Computed values

GeSi5N8 (Pm), -3.6% biaxial strain in the (100) plane | PBE0 | calculated minimum direct energy gap: 6.736 eV
rhombohedral GeSe | GW (G₀W₀@PBE) | calculated minimum direct energy gap: 0.584 eV [lab value: GeSe (orthorhombic layered, Pnma): smallest direct gap = 1.21 eV (300 K, photoreflectance)]
ScGe2SbTe5 (P3m1), -2% biaxial strain in the (0001) plane | DFT (LDA) | calculated minimum direct energy gap: 0.458 eV
GaAs | HSE06@PBE | calculated minimum direct energy gap: 1.263 eV [lab value: band gap = 1.4 eV (300 K)]
BiSb₃Se₃Te₃ (R3m, No. 160), ε_biax = -0.75% in the (001) plane | HSEsol | calculated minimum direct energy gap: 0.249 eV
AgCuS (Cmcm, No. 63) | WC | calculated minimum direct energy gap: 0.236 eV [lab value: AgCuS (room-temperature orthorhombic (beta), Cmc21): band gap = 0.9 eV (optical diffuse reflectance)]
HfO2 (P42/nmc), -1.6% biaxial strain in the (001) plane | PBE0@PBE | calculated minimum direct energy gap: 7.328 eV [lab value: unstrained HfO2 (monoclinic, P21/c): smallest direct gap = 5.61 eV (powder, 300 K, diffuse reflectance)]
HfGeSi₂O₈ (P3m1, No. 156) | hybrid DFT (HSE06) | calculated minimum direct energy gap: 5.856 eV
CdAl2SnO6 (P-3m1), +1.5% biaxial strain in the (0001) plane, other dimensions held | PBE0 | calculated minimum direct energy gap: 1.021 eV
HfSiO₄ (Cmmm, No. 65) | DFT (r2SCAN) | calculated minimum direct energy gap: 2.361 eV
LiGaAsCl (I2₁2₁2₁, No. 24), at p = 3 GPa | HSE06@PBE (remark: doubtful: the step to a band edge, which was taken from another method's bands, may not hold here) | calculated minimum direct energy gap: 1.770 eV
sphalerite (ZnS) | hybrid DFT (HSE06) | calculated minimum direct energy gap: 3.232 eV [lab value: band gap = 3.66 eV (zincblende, 300 K, direct)]
KGeI₃ (R3m, No. 160) | GW (G₀W₀@PBE) | calculated minimum direct energy gap: 1.650 eV
Ga₂AlAs₃ (Cm, No. 8), under uniaxial strain of -0.5% in the [100] direction | HSE06@PBE | calculated minimum direct energy gap: 1.156 eV
Sb2Te3, sheet | LAK | calculated minimum direct energy gap: 1.060 eV
anatase-type ZrO2 (I41/amd), +3% uniaxial strain along [001], other dimensions held | DFT-PBEsol | calculated minimum direct energy gap: 4.121 eV [lab value: unstrained ZrO2 (monoclinic, P21/c): smallest direct gap = 5.3 eV (electron energy loss spectroscopy)]
Ga₂AlN₃ (P6₃mc, No. 186) | DFT-PBEsol | calculated minimum direct energy gap: 2.482 eV [lab value: Ga2AlN3 (alloy, P63mc): band gap = 4.09 eV (film, photoluminescence peak)]
AgAuSe (Pnma, No. 62), with the lattice vectors of AgTlSe | DFT-PBEsol | calculated minimum direct energy gap: 0.184 eV
TlCl (Fm-3m, No. 225), applied [110]–[001] shear of +2.25% | DFT-PBE | calculated minimum direct energy gap: 2.537 eV [lab value: unstrained TlCl (CsCl structure, Pm-3m): smallest direct gap = 3.41 eV (4.2 K, X6+ to X6-)]
InGa5As6 (P3m1), -1% uniaxial strain along [0001] | PBEsol0 | calculated minimum direct energy gap: 1.573 eV
ZrPtS₄ (P2/m, No. 10) | GW (G₀W₀@PBE) | calculated minimum direct energy gap: 1.641 eV
Bi₂S₃ (R-3m, No. 166) | GW (G₀W₀@PBEsol) | calculated minimum direct energy gap: 0.893 eV [lab value: Bi2S3 (Pnma): smallest direct gap = 1.7 eV (electrodeposited film)]
willemite-II Si₃N₄ (I-43d, No. 220), ε_biax = -1% in the (111) plane | HSE06@PBE | calculated minimum direct energy gap: 5.667 eV [lab value: unstrained Si3N4 (c (cubic), Fd-3m): band gap = 4.8 eV]
Sr2H2ClBr (P4mm), at 12 GPa | HSE06@PBE | calculated minimum direct energy gap: 4.179 eV